Computed values

When RuPd2Pt6 (Immm) is calculated with r2SCAN meta-GGA (remark: doubtful), the formation energy is 0.02 eV/atom. We ran DFT-LDA on a slab model of the (100) surface of V5GaAl2 (film thickness ca. 9 Å, Miller indices {110} in the underlying tetragonal lattice, In substitution at the outermost Al positions) and found that its calculated band gap is 0.00 eV. When a (110) film of HfPd2Sn (about 9 Å thick, with Zr for the outermost Hf) is calculated with HSEsol, the calculated band gap is 0.00 eV. When a sheet of PuI3 (Cmcm) (2 layers) is calculated with rVV10+U, the largest spin moment on one atom is 5.124 μB. When the (001) surface of YGeBi (Cmcm) (10.4 Å film) is calculated with DFT (PBEsol), the surface energy is 0.78 J/m2. We ran DFT (PBEsol) on ordered PdPtNi2Si1.5Ge0.5 (Pm) and found that its density of states within about 0.4 eV of the Fermi level is 0.212 states/eV per atom and its energy of mixing from PdPtNi2Ge2 and PdPtNi2Si2 in the P21/m structure is 0.723 meV/atom. We ran SOGGA on the (100) surface of MgCuZn2Se4 (I-42m) (14.0 Å film) and found that its work function is 5.17 eV. We ran DFT (PBEsol) on Al incorporated on the Si sublattice (Al_Si) (site 1 of 6) in ordered Sn0.5Si3Ge1.5C2 (P1) (site fraction 1/18) and found that its density of states within about 0.4 eV of the Fermi level is 0.150 states/eV per atom. We ran PET-OMat-S (machine-learned potential) on V2Cu3Au (Pm) and found that its formation energy is 0.11 eV/atom. When ordered BaSrSi0.75Ge0.25 (P-43m) is calculated with r2SCAN meta-GGA, the volume is 40.2 Å³/atom. We ran mBEEF on Zr4GaC2P (P-6m2) and found that its density of states within about 0.4 eV of the Fermi level is 0.365 states/eV per atom. When the (1 0 0) surface plane of RbNa2NiO2 (I4/mmm) (slab thickness = 9.3 Å) is calculated with r2SCAN meta-GGA, the calculated band gap is 0.46 eV. We ran r2SCAN meta-GGA on CuAg3 (P63/mmc) and found that its density of states within about 0.4 eV of the Fermi level is 0.291 states/eV per atom and its energy of mixing from Ag and Cu in the P63/mmc structure is 83.77 meV/atom. When the (11-20) surface plane of Ag4Al3 (R3m) (slab thickness = 4.4 Å) is calculated with r2SCAN meta-GGA (remark: doubtful), the density of states within about 0.2 eV of the Fermi level is 0.432 states/eV per atom. When K incorporated on the Sr sublattice (K_Sr) in Sr2CoTaO6 (Fm-3m) (site fraction 1/8) is calculated with r2SCAN meta-GGA (remark: doubtful: the cells may be in different spin or electronic states, so their differences needn't come from the stated change), the calculated gap between filled and empty levels is 0.000 eV. When a substitutional Zr dopant (Zr_Ni) in nickel (site fraction 1/27) is calculated with PBEsol+DMFT, the largest lasting moment of a d shell in the paramagnet is 0.301 μB and the largest instantaneous moment of a d shell is 1.040 μB. When SnSiTe3 (P-31m) is calculated with HSE06 hybrid DFT (remark: doubtful: it includes the strain energy of another functional's geometry), the formation energy is -0.18 eV/atom. We ran r2SCAN meta-GGA on a neutral P self-interstitial (P_i) in Mo2P3 (P-6m2) (calculated in a cell of 35 atoms) and found that its density of states within about 0.4 eV of the Fermi level is 0.334 states/eV per atom. When MgPt3 (Pm-3m) is calculated with r2SCAN+D3(BJ)+SOC (remark: doubtful: it includes the strain energy of another functional's geometry), the formation energy is -0.60 eV/atom. As measured, it has a formation enthalpy of -178 kJ/mol (at 298 K, by solution calorimetry). When Bi substituting for Te (site 3 of 3) in In2Sb2Se3Te3 (P1) (1 in 9) is calculated with OFR2, the density of states within about 0.4 eV of the Fermi level is 0.289 states/eV per atom. When a neutral missing S atom (V_S) (site 1 of 2) in ordered Hg0.2Zn0.8S0.4Te0.6 (R3m) (calculated in a cell of 40 atoms) is calculated with r2SCAN+D4, the net spin moment of the cell is 0.000 μB and the largest spin moment on one atom is 0.000 μB. When a neutral missing S atom (V_S) (next to 1 Mo and 2 W) in W2TiMoS8 (Pmm2) (calculated in a cell of 24 atoms) is calculated with rev-vdW-DF2, the density of states within about 0.4 eV of the Fermi level is 0.357 states/eV per atom. We ran r2SCAN+rVV10 on a neutral Pb vacancy (next to 1 S, 4 Se and 1 Te) in Pb4S2SeTe (Pm) (32-atom cell) and found that its mean outward shift of the defect site's first shell of neighbours is 0.018 Å and its largest shift of a host atom is 0.234 Å. When B7N4P3 (Cm) is calculated with r2SCAN meta-GGA, the mean electron effective mass is 0.47 m_e.